Simulation summary

Calculations on the (11-20) facet of rhombohedral Ta2BP (R-3m) (d_slab = 8.3 Å) with revPBE (remark: doubtful: it includes the strain energy of another functional's geometry) yield a surface energy of 2.39 J/m2.

With GGA-PBE, we obtain for a substitutional C impurity at the N site (next to 6 Hf) in rhombohedral ordered Hf0.4Ti0.6N (R-3m) (dopant: C, 6.67%) a lattice constant a of 3.107 Å, a lattice constant c of 37.80 Å, a mean distance from the doped site to its 6 nearest neighbours of 2.235 Å and a change in volume per atom of 0.549 %.

Calculations on monoclinic Fe3Ni3Au2 (P2/m) with GGA-PBEsol (remark: doubtful: it includes the strain energy of another functional's geometry) yield an energy of mixing from Fe3Ni5 and Fe3Au5 in the P2/m structure of 76.73 meV/atom.

Calculations on monoclinic ordered Ge0.5Si2.5P4 (Pm) with PET-OMat-S (machine-learned potential) yield an energy of formation of 0.02 eV/atom.

With HSE06@PBE, we obtain for the (010) facet of monoclinic Li3AlGa2S3Se3 (Cm) (d_slab = 16.5 Å) an electron affinity of 4.02 eV.

Calculations on a neutral Pt vacancy (site 1 of 3) in Zr2Pt3S3Se7 (P3m1) (45-atom cell) with LDA yield a density of states within about 0.4 eV of the Fermi level of 0.351 states/eV per atom.

With GGA-PBE, we obtain for trigonal Si4GeC3 (P3m1) a density of 3.417 g/cm³, a mean distance to the nearest neighbour of 1.959 Å, a lattice constant a of 3.050 Å, a lattice constant c of 13.33 Å, a mean distance from C to its 4 nearest neighbours of 1.881 Å and a mean distance from Ge to its 4 nearest neighbours of 2.917 Å.

With SevenNet-0 (machine-learned potential), we obtain for trigonal CdMg4ZnSe6 (P3m1) an elastic constant C44 of 16.00 GPa, a highest zone-centre vibration of the computed cell of 285.3 cm⁻¹ and an energy of mixing from CdZn5Se6 and CdMg5Se6 in the P3m1 structure of 5.247 meV/atom.

With GGA-PBE, we obtain for the (11-20) facet of trigonal Pb3C2Ge (P3m1) (d_slab = 4.0 Å) an ionization energy of 4.63 eV.

As measured, SnSSe (alloy, P-3m1) has a band gap of 1.59 eV (nanostructure, diffuse reflectance). With rev-vdW-DF2, we obtain for trigonal SnSSe (P3m1) a calculated widest gap near the Fermi level of 0.464 eV and a calculated gap between filled and empty levels of 0.464 eV.

Calculations on a substitutional Ga impurity at the Pb site in rhombohedral PbSnSTe (R3m) (dopant: Ga, 25%) with AM05 (remark: doubtful) yield a net spin moment of the cell of 0.365 μB and a largest spin moment on one atom of 0.080 μB.

Calculations on an ultrathin sheet of trigonal ordered In0.5Ga0.5Se0.5Te0.5 (P3m1) (1-layer-thick film) with LDA yield an energy of formation of -0.36 eV/atom.

With GGA-PBE, we obtain for a substitutional N impurity at the O site (next to 1 Cd, 1 Ga and 2 In) in orthorhombic CdInGaO4 (Imma) (1 in every 16 substituted) a substitution energy of 4.86 eV.

With r²SCAN, we obtain for Cs6OBr3Cl (R-3c) an energy of mixing from Cs6OCl4 and Cs6OBr4 in the R-3c structure of -4.997 meV/atom.

With RPBE, we obtain for the (001) facet of monoclinic ordered Ge0.5Si0.5O2 (C2) (d_slab = 12.7 Å) (remark: doubtful: it includes the strain energy of another functional's geometry) a surface energy of 1.07 J/m2.

With GGA-PBE, we obtain for the (110) facet of tetragonal CoAgCu2 (P4/mmm) (d_slab = 5.7 Å) a surface energy of 1.29 J/m2.

With LDA, we obtain for the (010) facet of orthorhombic ordered NbAs0.5P0.5 (Imm2) (d_slab = 5.2 Å) a density of states within about 0.2 eV of the Fermi level of 0.958 states/eV per atom.

Calculations on the neutral Mg vacancy (site 2 of 3) in orthorhombic ordered Mg2Hf0.5Ti0.5O4 (P222_1) (28-site supercell) with B3LYP yield a calculated widest gap near the Fermi level of 3.007 eV, a calculated gap between filled and empty levels of 0.000 eV, a net spin moment of the cell of 2 μB and a largest spin moment on one atom of 0.546 μB.

With WC, we obtain for cubic Rh2CdSn (Fm-3m) (remark: doubtful) a density of states within about 0.4 eV of the Fermi level of 0.475 states/eV per atom.

In experiments on MgGeO3 (Pbca), the optical gap is 5.68 eV (polycrystal, 295 K, diffuse reflectance). With PW91, we obtain for clinoenstatite-type MgGeO3 a calculated band gap of 2.62 eV.

With r²SCAN+SOC, we obtain for the neutral P vacancy in orthorhombic ordered TaAs0.5P0.5 (Imm2) (36-site supercell) a density of states within about 0.4 eV of the Fermi level of 0.259 states/eV per atom.

Calculations on the (001) facet of monoclinic HfSnO4 (P2_1/m) (d_slab = 13.6 Å) with HSE06@PBE yield an ionization energy of 7.88 eV.

With r²SCAN, we obtain for orthorhombic Hf2Ti2NbC4N (Imm2) a density of 8.996 g/cm³, a mean distance to the nearest neighbour of 2.201 Å, a lattice constant a of 3.173 Å, a lattice constant b of 4.452 Å, a lattice constant c of 15.88 Å and a mean distance from N to its 6 nearest neighbours of 2.259 Å.

With HSE, we obtain for the (11-20) facet of trigonal H2Cd2O2BrCl (P3m1) (d_slab = 5.5 Å) an electron affinity of 3.70 eV.

With GGA-PBEsol, we obtain for the (100) facet of tetragonal CuIn2PS2 (I-4m2) (d_slab = 4.0 Å) an electron affinity of 4.24 eV.

Calculations on the (100) facet of tetragonal In3P2Sb (I-4m2) (d_slab = 4.3 Å) with HSE yield a calculated band gap of 1.77 eV.

With GGA-PBEsol, we obtain for the (110) facet of tetragonal ScYN2 (P4/mmm) (d_slab = 7.0 Å) a mean distance to the nearest neighbour of 2.251 Å, a distance between the film's outermost nuclei of 4.740 Å and a shortest distance between two atoms of 2.164 Å.

With LDA, we obtain for a sheet of beta-GaSe (P63/mmc) (3 layers) a cleavage energy of 0.14 J/m2.

Calculations on the (010) facet of monoclinic GaAl2As2P (Cm) (d_slab = 10.0 Å) with GGA-PBE yield an ionization energy of 5.31 eV.

Calculations on the (110) facet of tetragonal ordered Sn0.5Ge0.5O2 (I4_1md) (d_slab = 9.4 Å) with GGA-PBE yield an electron affinity of 6.44 eV.

Calculations on a thin (100)-oriented layer of AgIn (ca. 7 Å thick, in the ordered crystal's own setting, outermost In sites occupied by Sn) with PW91 yield a density of states within about 0.2 eV of the Fermi level of 0.580 states/eV per atom.

Calculations on the neutral Cu vacancy in orthorhombic CuSn3O4 (Pmm2) (32-site supercell) with PBE+D3(BJ) yield a mean outward shift of the defect site's first shell of neighbours of 0.143 Å and a largest shift of a host atom of 0.170 Å.